{"formula": "Cd2Hg3Se2Te3", "sg": "Cm", "xc": "revPBE", "formation energy [eV/atom]": -0.4}
{"formula": "Al2Mo", "sg": "P-3m1", "xc": "DFT-PBEsol", "volume [Å³/atom]": 15}
{"formula": "In4P3As", "sg": "P-4m2", "xc": "DFT-PBE", "remark": "without LO-TO splitting", "highest zone-center phonon [cm-1]": 310}
{"formula": "LaTi3Si4", "sg": "Pm", "case": "-3.6% biaxial strain in the (010) plane", "xc": "DFT-r2SCAN", "density of states within about 0.2 eV of the Fermi level [states/eV per atom]": 0.563, "energy relative to the unstrained cell [meV/atom]": 29.64, "mean in-plane stress, positive in tension [GPa]": -7.509}
{"formula": "W2Mo2Se3Te5", "sg": "P3m1", "case": "+2% uniaxial strain along [0001]", "xc": "optB88-vdW", "hole mass (harmonic mean over directions) [m_e]": 0.748}
{"formula": "WReO6", "case": "2D form", "xc": "r2SCAN+rVV10", "remark": "doubtful", "work function [eV]": 6.8}
{"formula": "Cr2GaC MAX phase", "case": "-3% uniaxial strain along [1-100]", "xc": "DFT-PBEsol", "lattice constant a [Å]": 2.778, "lattice constant c [Å]": 12.51, "density [g/cm³]": 7.253, "mean distance to the nearest neighbour [Å]": 2.094, "shortest distance from C to its first shell of neighbours [Å]": 1.924, "longest distance from C to its first shell of neighbours [Å]": 1.950, "expt.": "unstrained Cr2GaC (Cr2AlC type, P63/mmc): a = 2.898, c = 12.651 Å; unstrained Cr2GaC (P63/mmc): density 6.81 g/cm³ (theoretical density from lattice parameters)"}
{"formula": "GaNbTaO6", "sg": "P42nm", "case": "at 7.5 GPa", "xc": "PET-OMAD-S (machine-learned potential)", "volume [Å³/atom]": 11}
{"formula": "YAl2", "sg": "Fd-3m", "case": "+1.5% biaxial strain in the (001) plane", "xc": "DFT-PBEsol", "theoretical band gap [eV]": 0.0, "expt.": "unstrained YAl2 (Fd-3m): band gap 0 eV (a metal, no gap)"}
{"formula": "ScGaN2", "sg": "P3m1", "xc": "DFT-PBE", "remark": "without LO-TO splitting", "highest zone-center phonon [cm-1]": 601}
{"formula": "BAlP2", "sg": "R3m", "xc": "DFT-PBEsol", "density [g/cm³]": 2.617, "mean distance to the nearest neighbour [Å]": 2.076, "lattice constant a [Å]": 3.504, "lattice constant c [Å]": 17.86, "mean distance from the B site to its 4 nearest neighbours [Å]": 2.075}
{"formula": "In3Sb", "sg": "Pmm2", "case": "-3.6% biaxial strain in the (100) plane", "xc": "DFT-PBE", "mean in-plane stress, positive in tension [GPa]": -2.771}
{"formula": "Co3NiSi2", "sg": "Amm2", "case": "on the lattice of Co3NiAl2", "xc": "DFT-PBE", "density of states within about 0.2 eV of the Fermi level [states/eV per atom]": 0.986, "spin polarisation near the Fermi level [%]": -51.77, "largest spin moment on one atom [μB]": 1.253}
{"formula": "MgLa12Fe6", "sg": "Immm", "xc": "DFT-PBE", "magnetic moment [μB/atom]": 0.1}
{"formula": "CdHgS2", "sg": "Pmm2", "case": "-3% biaxial strain in the (100) plane", "xc": "DFT-PBE", "longest distance from Cd to its first shell of neighbours [Å]": 2.557, "strain normal to the (100) plane [%]": 3.007}
{"formula": "rock-salt YN", "sg": "Fm-3m", "xc": "MACE-MPA-0 (machine-learned potential)", "volume [Å³/atom]": 15, "expt.": "volume 14.50 Å³/atom (diffraction)"}